Calculated properties

Compound, Space group, Case, Theory, Volume [Å³/atom], observed
Sc3S2, No. 166, -, PBEsol, 18.9, -
PrHf2F11, Ibam, -, r2SCAN, 15.3, -
Cu3Ta, No. 221, -, r2SCAN, 13.4, -
stannite-type CdCu2GeTe4, -, -, r2SCAN, 28.6, -
CoHf4Ge, No. 124, -, r2SCAN, 18.6, -
Zr36C18O12N, C2/m, no spin, r2SCAN, 13.6, -
Ba15CdZr4Ti12O48, Cm, -, HSE06, 13.3, -
As2O5, C2/c, no spin, r2SCAN, 11.4, As2O5 (P212121): volume 12.07 Å³/atom (diffraction)
Fe2NdSiC, No. 63, -, r2SCAN, 14.5, -
Na2Mg2C12O12·2H2O, No. 14, -, r2SCAN, 10.6, -
Ti5Sb3, No. 62, -, r2SCAN+rVV10, 18.9, volume 19.00 Å³/atom (diffraction)
Pd3RhSi8, No. 221, -, r2SCAN, 15.6, -
Al32Sb16AsP15, I-4, -, HSEsol, 24.2, -
GaMg2CuSe4, No. 121, -, r2SCAN+rVV10, 23.7, -
rutile-type silicon(IV) oxide, -, -, B3LYP, 7.9, volume 7.76 Å³/atom (diffraction)
Lu17Al6MoO36, P1, -, PBE0, 12.4, -
La2InTe, R-3m, -, r2SCAN+rVV10, 34.5, -
Sr2GaN, Cmcm, -, HSE06, 24.8, -
SnSi2O6, No. 15, -, r2SCAN+rVV10, 12.0, -
Ga16Ni4Ho4H, No. 1, without spin polarization, r2SCAN, 16.1, -
Ag2O3, Fdd2, -, r2SCANh, 12.4, volume 12.36 Å³/atom (diffraction)
LiGe3SbTe5, R3m, -, r2SCAN+rVV10, 27.4, -
InY3N2, No. 194, -, r2SCAN+rVV10, 18.8, -
Ag16Ge7RuO24, No. 1, -, r2SCAN, 14.3, -